DFT results

formula & space group & functional & remark & result & experiment \\
\hline
BaSr2GaO4F & I4/mcm & r²SCAN & - & dω/dP of the highest-frequency phonon 5.8 cm-1/GPa; Grüneisen constant of the highest-frequency vibration 0.84; γ_min for phonon modes with ω ≥ 50 cm-1 0.1; bulk modulus 96 GPa & - \\
Cr3SnN & P-4m2 & r²SCAN & - & dω/dP of the highest-frequency phonon 6.9 cm-1/GPa; Grüneisen constant of the highest-frequency vibration 1.42; γ_min for phonon modes with ω ≥ 50 cm-1 1.12; bulk modulus 115 GPa & - \\
weberite-type Gd3NbO7 & C222_1 & r²SCAN & - & dω/dP of the highest-frequency phonon 3.8 cm-1/GPa; Grüneisen constant of the highest-frequency vibration 0.62; γ_min for phonon modes with ω ≥ 50 cm-1 -2.8; bulk modulus 136 GPa & - \\
Ca2ScTaO6 & P21/c & r²SCAN & - & dω/dP of the highest-frequency phonon 4.8 cm-1/GPa; Grüneisen constant of the highest-frequency vibration 0.99; γ_min for phonon modes with ω ≥ 50 cm-1 0.7; bulk modulus 169 GPa & - \\
PrRh2Ge2 & I4/mmm & r²SCAN & - & dω/dP of the highest-frequency phonon 2.9 cm-1/GPa; Grüneisen constant of the highest-frequency vibration 1.50; γ_min for phonon modes with ω ≥ 50 cm-1 1.2; bulk modulus 129 GPa & - \\
Ca5Pt2 & C2/c & r²SCAN & - & dω/dP of the highest-frequency phonon 7.5 cm-1/GPa; Grüneisen constant of the highest-frequency vibration 1.24; γ_min for phonon modes with ω ≥ 50 cm-1 0.2; bulk modulus 38 GPa & - \\
moganite (SiO2) & - & r²SCAN & - & dω/dP of the highest-frequency phonon -1.5 cm-1/GPa; Grüneisen constant of the highest-frequency vibration -0.03; γ_min for phonon modes with ω ≥ 50 cm-1 -0.37; bulk modulus 25 GPa & SiO2 (amorphous): bulk modulus 36 GPa \\
ordered Sr0.2Ca0.8O & C2/m & r²SCAN & - & dω/dP of the highest-frequency phonon 4.3 cm-1/GPa; Grüneisen constant of the highest-frequency vibration 0.99; γ_min for phonon modes with ω ≥ 50 cm-1 0.88; bulk modulus 110 GPa & - \\
GeMoO4 & I4_1md & r²SCAN+U & - & dω/dP of the highest-frequency phonon 5.3 cm-1/GPa; Grüneisen constant of the highest-frequency vibration 1.62; γ_min for phonon modes with ω ≥ 50 cm-1 -3.6; bulk modulus 244 GPa & - \\
Sc3AsO7 & C222_1 & r²SCAN & - & dω/dP of the highest-frequency phonon 4.7 cm-1/GPa; Grüneisen constant of the highest-frequency vibration 0.99; γ_min for phonon modes with ω ≥ 50 cm-1 -5.6; bulk modulus 184 GPa & - \\
MgGa2 & P6_3/mmc & r²SCAN & - & dω/dP of the highest-frequency phonon 5.8 cm-1/GPa; Grüneisen constant of the highest-frequency vibration 1.57; γ_min for phonon modes with ω ≥ 50 cm-1 1.0; bulk modulus 61 GPa & - \\
thiospinel NiRh2S4 & - & r²SCAN & - & dω/dP of the highest-frequency phonon 10.9 cm-1/GPa; Grüneisen constant of the highest-frequency vibration 2.90; bulk modulus 99 GPa & - \\
hexagonal C40 TiSi2 & - & r²SCAN & - & dω/dP of the highest-frequency phonon 4.3 cm-1/GPa; Grüneisen constant of the highest-frequency vibration 1.65; γ_min for phonon modes with ω ≥ 50 cm-1 0.0; bulk modulus 150 GPa & TiSi2 (Fddd): bulk modulus 148.9 GPa (single crystal, Hill average of Nakamura's measured elastic constants) \\
MAX-phase V2GaC & - & r²SCAN & - & dω/dP of the highest-frequency phonon 3.8 cm-1/GPa; Grüneisen constant of the highest-frequency vibration 1.02; γ_min for phonon modes with ω ≥ 50 cm-1 1.02; bulk modulus 189 GPa & - \\
Rb2HgF4 & I4/mmm & r²SCAN & - & dω/dP of the highest-frequency phonon 26.3 cm-1/GPa; Grüneisen constant of the highest-frequency vibration 2.62; γ_min for phonon modes with ω ≥ 50 cm-1 -1.0; bulk modulus 38 GPa & - \\
Sr2Cu2CoO2S2 & I4/mmm & r²SCAN & In frozen waves, with the same functional and other k-points, the mode nearest to the one at 323 cm⁻¹ lies at 338, so that frequency is doubtful & dω/dP of the highest-frequency phonon 9.2 cm-1/GPa; Grüneisen constant of the highest-frequency vibration 1.42; γ_min for phonon modes with ω ≥ 50 cm-1 0.69; bulk modulus 86 GPa & - \\